Calculated properties

crystal & symmetry & case & lab value & theory & remark & result \\
\hline
rutile magnesium fluoride & - & -1% biaxial strain in the (001) plane & unstrained MgF2 (rutile, P42/mnm): highest zone-centre phonon 511.2 cm⁻¹ (single crystal, 300 K, Raman spectroscopy) & DFT-PBEsol & without LO-TO splitting & top optical phonon 520 cm-1 \\
Ir2PtNiSi4 & Pm & - & - & SevenNet-0 (machine-learned potential) & - & energy of formation -0.68 eV/atom \\
yttrium lutetium aluminum oxide YLuAl₂O₆ & P-3m1 & - & - & MACE-MPA-0+D3(BJ) (machine-learned potential) & - & volume 11.5 Å³/atom \\
lithium copper oxide LiCu₃O₂ & R-3m & at 2.5 GPa & - & r2SCAN+D3(BJ) & - & hole mass (harmonic mean over directions) 0.526 m_e \\
TiO2(B) & C2/m & +3% biaxial strain in the (001) plane, other dimensions held & unstrained TiO2 (anatase, I41/amd): smallest direct gap 3.5 eV & GLLB-SC & - & calculated smallest direct gap 5.058 eV \\
indium strontium hydride InSrH₃ & Pm-3m & - & - & DFT-PBEsol & - & lowest optical phonon at the zone centre (negative if imaginary) -263.8 cm⁻¹ \\
titanium chromium carbide TiCrC₂ & R-3m & +0.5% biaxial strain in the (0001) plane & - & DFT-PBEsol & - & lattice constant a 2.945 Å; lattice constant c 14.38 Å; density 5.714 g/cm³; mean distance to the nearest neighbour 2.062 Å; shortest distance from Ti to its first shell of neighbours 2.118 Å; longest distance from Ti to its first shell of neighbours 2.118 Å \\
perite (BiPbO₂Cl) & - & - & volume 19.49 Å³/atom (diffraction) & PET-OMat-S+D3(BJ) (machine-learned potential) & - & volume 19.6 Å³/atom \\